Sc2Si4O11 (C2221)
functional: r2SCAN, of the electrons alone, at long wavelengths
birefringence: 0.056
refractive index: 1.756

ZnAs2 (Pna21)
functional: r2SCANh
remark: without LO-TO splitting
highest zone-center phonon: 277 cm⁻¹

LiInS2 (R-3m)
functional: DFT-r2SCAN
formation energy: -1.09 eV per atom

Pd2AuZn (P4/mmm)
functional: DFT-r2SCAN
density: 12.94 g/cm³
energy above competing phases: 47 meV/atom
cohesive energy: 3.63 eV/atom
states at Fermi level: 0.32 per eV per atom

HgTi2O5 (P-1)
functional: r2SCANh
volume: 16.5 Å³ per atom

YSc2Zr2N5 (R-3m), spin-orbit: if heavy
functional: r2SCAN with the coupling to phonons
Sommerfeld coefficient γ in r2SCAN, with any correction for spin-orbit coupling: 6.57 mJ/(mol K²)

CuVF5 (C2/c)
functional: DFT-HSE06
calculated band gap: 2.37 eV

WTeSe (R3m), carriers: electrons
functional: a model fitted to full electron-phonon transport (PBEsol, on bands fitted to HSE06's, with spin-orbit coupling)
remark: not converged
best power factor with electrons, as a mean over directions, by a model fitted to full matrix elements: 58 μW/(cm K²)

TlCuHfSe3 (Cmcm), temperature: 300
functional: Boltzmann equation in the hybrid HSE06
mean lattice thermal conductivity in HSE06 at 300 K: 0.76 W/(m K)
lattice thermal conductivity in its worst direction at 300 K by the Boltzmann equation in HSE06: 0.28 W/(m K)
ratio of the best direction's lattice thermal conductivity to the worst's at 300 K by the Boltzmann equation in HSE06: 4.05
mean width of the phonons, as a share of their frequency, at 300 K by the Boltzmann equation in HSE06: 6.81 %
share of the lattice thermal conductivity that is tunnelling between modes at 300 K by the Boltzmann equation in HSE06: 19.79 %

Sr2Bi2O7 (Imma), wavelength: 430, thickness: 400, diameter: 20, bias: 0.8, gap: HSE06, bands: semilocal
functional: AMSET (on r2SCAN's bands)
mobility of electrons in the photodiode: 64.9 cm²/(V s)
mobility of holes in the photodiode: 3.3 cm²/(V s)

Mg2CoH6 (P63mc)
functional: DFT-r2SCAN
least plasma energy over polarisations: 2.77 eV
ratio of the second-greatest to the greatest of the three principal plasma energies: 1
share of sunlight that a flat surface absorbs: 62 %
transmittance of daylight through a film 200 nm thick: 1 %
plasmonic quality −ε1/ε2 at 555 nm: 0.00
reflectance at 555 nm: 20 %

TiNb2C3 (Immm)
functional: DFT-r2SCAN
spread of the superconducting gap over the Fermi surface in r2SCAN: 35 %
coherence length without defects in r2SCAN: 79 nm
London penetration depth without defects in r2SCAN: 41 nm
product of λ and the phonons' mean square energy in r2SCAN: 1324 meV²
logarithmic mean energy of the phonons that couple in r2SCAN: 33.6 meV
thermodynamic critical field at 0 K: 79 mT

ScInSeS (R3m)
functional: HSE06+D3
formation energy: -1.43 eV per atom

MgMnGe2O6 (R3)
functional: r2SCAN+U
magnetic moment: 0.00 μB per atom

MgIn3AsSe4 (R3m)
functional: DFT-r2SCAN
electronic permittivity: 6.16

LaY2Ta3O12 (C2/c)
functional: DFT-r2SCAN
remark: without LO-TO splitting
highest zone-center phonon: 830 cm⁻¹

(01-11)-oriented HfZr3N4 surface (P-3m1)
functional: DFT-r2SCAN
surface energy: 2.22 J/m²

PtS2 (R-3m)
functional: HSE06+D3
magnetic moment: 0.00 μB per atom

SrPdO3 (Pnma)
functional: r2SCAN+rVV10, without spin-orbit coupling, at 300 K
density-of-states mass of the electrons: 8.32 mₑ
density-of-states mass of the holes: 6.91 mₑ

β-In2Se3 (R-3m)
functional: r2SCAN+rVV10
density: 6.09 g/cm³
energy above competing phases: 14 meV/atom
cohesive energy: 3.34 eV/atom
measured: In2Se3 (hexagonal): density = 5.8 g/cm³ (298 K); In2Se3 (phase not stated): cohesive energy = 3.05 eV per atom (heats of formation)

BiIrTe6 (R-3)
functional: DFT-r2SCAN
shear modulus: 16 GPa
Young's modulus: 40 GPa

Mg4WO5 (I4/m)
functional: r2SCAN+U
largest atomic moment: 0.92 μB
magnetisation: 0.00 T
lead of parallel spins over the best other order: -137 meV per magnetic atom

Ga7AsN8 (Cmc21)
functional: r2SCAN+rVV10
magnetic moment: 0.00 μB per atom

KNaAl2Sb8 (P21/m)
functional: strained cells' levels (r2SCAN, without spin-orbit coupling)
electrons' deformation potential: 3.5 eV

Ba2CeTiO6 (Fm-3m)
functional: DFT-PBEsol
density: 6.34 g/cm³
energy above competing phases: 20 meV/atom

TiTa2O6 (P42/mnm)
functional: r2SCAN+U
remark: without LO-TO splitting
highest zone-center phonon: 816 cm⁻¹

LiLa3Y3Al3Se14 (P1)
functional: evGW0 from r2SCAN
least direct gap by evGW0: 4.01 eV

Hf3TaC2N2 (R-3m)
functional: r2SCAN, from the optical spectrum
plasma energy of the free electrons: 6.80 eV

InAs
functional: HSEsol
formation energy: -0.34 eV per atom
measured: formation enthalpy = -0.3109 eV/atom (298 K, tin solution calorimetry)

MgNiO3 (R-3)
functional: r2SCAN, Reuss's bound at 300 K
Reuss bulk modulus at 300 K by r2SCAN: 176.9 GPa

kyanite (Al2SiO5), temperature: 300
functional: DFT-r2SCAN
lattice thermal conductivity in its best direction at 300 K by the Boltzmann equation in r2SCAN: 26.75 W/(m K)
mean lattice thermal conductivity with one isotope of each element at 300 K by the Boltzmann equation in r2SCAN: 23.35 W/(m K)
share of the heat-carrying phonons' scattering that is by four-phonon collisions at 300 K by the Boltzmann equation in r2SCAN: 2.1 %
free path beyond which half of the heat is carried at 300 K by the Boltzmann equation in r2SCAN: 86.8 nm
lattice thermal conductivity along a at 300 K by the Boltzmann equation in r2SCAN: 21.54 W/(m K)
lattice thermal conductivity along b at 300 K by the Boltzmann equation in r2SCAN: 24.16 W/(m K)
measured: thermal conductivity = 14.2 W/(m K) (kyanite, polycrystal, 298 K)

Bi2Te3·4H2O (Cm)
functional: HSE06 with spin-orbit coupling
share of the conduction edge's spins on one axis in HSE06: 61 %
spin splitting at the conduction edge in HSE06: 13 meV
band gap with spin-orbit coupling in HSE06: 0.42 eV
spin splitting at the valence edge in HSE06: 79 meV
linear coefficient of the conduction edge's spin splitting in HSE06: 0.70 eV Å
overall share of the conduction edge's spins on one axis in HSE06: 61 %